Computed values

MgCd₅Se₂Te₄ (P3m1, #156), point defect Br_Te (site 3 of 4), 1 in 12 | PBEsol | substitutional energy 0.2 eV
palladium gallium germanide Pd₄Ga₃Ge (R3, #146), point defect V_Ge[0], 32-atom cell | HSE06 | density of states N(E) averaged over approximately E_F ± 0.4 eV 0.245 states/eV per atom
C11b Cr₂Al, point defect Lu_Cr, 1 in 18 | r2SCAN | density of states N(E) averaged over approximately E_F ± 0.4 eV 0.726 states/eV per atom
anatase-type TaNO | OFR2 | cell volume per atom 13 A^3/atom; vs experimental value: TaNO (P21/c): volume 10.76 Å³/atom (diffraction)